{"compound": "CaGe", "space_group": "#63", "experimental value": "a = 4.57, b = 10.832, c = 3.998 Å (single crystal, 200 K, single-crystal X-ray diffraction, on the paper's own axes)", "method": "r2SCAN", "density [g/cm³]": 3.799, "mean distance to the nearest neighbour [Å]": 2.845, "lattice constant a [Å]": 4.558, "lattice constant b [Å]": 10.76, "lattice constant c [Å]": 4.017, "mean distance from the Ge site to its 2 nearest neighbours [Å]": 2.584}
{"compound": "KRbNaSb", "space_group": "#216", "method": "PBEsol", "density [g/cm³]": 3.008, "mean distance to the nearest neighbour [Å]": 3.641, "lattice constant a [Å]": 8.409, "mean distance from the Na site to its 8 nearest neighbours [Å]": 3.641}
{"compound": "OsCeSi₃", "space_group": "#107", "method": "r2SCAN", "density [g/cm³]": 7.843, "mean distance to the nearest neighbour [Å]": 2.488, "lattice constant a [Å]": 4.193, "lattice constant c [Å]": 9.984, "mean distance from the Ce site to its 17 nearest neighbours [Å]": 3.246}
{"compound": "Zr₂HfO₃", "space_group": "#190", "method": "r2SCAN", "density [g/cm³]": 8.911, "mean distance to the nearest neighbour [Å]": 2.185, "lattice constant a [Å]": 5.255, "lattice constant c [Å]": 6.373, "mean distance from Zr to its 3 nearest neighbours [Å]": 2.201, "mean distance from Hf to its 3 nearest neighbours [Å]": 2.251}
{"compound": "HgZn₃Mg₂O₆", "space_group": "#5", "method": "HSE06", "density [g/cm³]": 7.179, "mean distance to the nearest neighbour [Å]": 2.072, "lattice constant a [Å]": 5.361, "lattice constant b [Å]": 9.295, "lattice constant c [Å]": 5.355, "β of the conventional cell [°]": 110.2}
{"compound": "ZnHg₄S₂Se₃", "space_group": "#44", "method": "r2SCAN", "density [g/cm³]": 7.310, "mean distance to the nearest neighbour [Å]": 2.506, "lattice constant a [Å]": 4.209, "lattice constant b [Å]": 21.12, "lattice constant c [Å]": 5.974, "mean distance from the Hg site to its 4 nearest neighbours [Å]": 2.633}
{"compound": "Ti₅WN₃", "space_group": "#156", "method": "r2SCAN", "density [g/cm³]": 6.952, "mean distance to the nearest neighbour [Å]": 2.071, "lattice constant a [Å]": 3.000, "lattice constant c [Å]": 14.25, "mean distance from the Ti site to its 3 nearest neighbours [Å]": 2.068}
{"compound": "PtIrGe", "space_group": "#189", "method": "r2SCAN", "density [g/cm³]": 16.82, "mean distance to the nearest neighbour [Å]": 2.472, "lattice constant a [Å]": 6.468, "lattice constant c [Å]": 3.758, "mean distance from the Pt site to its 11 nearest neighbours [Å]": 2.820}
{"compound": "2H-AlAuO₂", "space_group": "#194", "method": "r2SCAN", "density [g/cm³]": 9.549, "mean distance to the nearest neighbour [Å]": 1.969, "lattice constant a [Å]": 2.899, "lattice constant c [Å]": 12.23, "mean distance from Au to its 2 nearest neighbours [Å]": 2.115}
{"compound": "Mn3Pb", "space_group": "P4mm", "method": "PBEsol", "density [g/cm³]": 10.50, "mean distance to the nearest neighbour [Å]": 2.639, "lattice constant a [Å]": 3.882, "lattice constant c [Å]": 3.902, "mean distance from the Pb site to its 12 nearest neighbours [Å]": 2.754}
{"compound": "Ti₂Sc₂O₇", "space_group": "#12", "method": "r2SCAN", "density [g/cm³]": 3.434, "mean distance to the nearest neighbour [Å]": 1.872, "lattice constant a [Å]": 6.365, "lattice constant b [Å]": 8.892, "lattice constant c [Å]": 5.171, "β of the conventional cell [°]": 100.4}
{"compound": "ordered InAs₀.₂Sb₀.₈", "space_group": "#160", "method": "r2SCAN", "density [g/cm³]": 5.571, "mean distance to the nearest neighbour [Å]": 2.778, "lattice constant a [Å]": 4.577, "lattice constant c [Å]": 56.01, "mean distance from the In site to its 4 nearest neighbours [Å]": 2.803}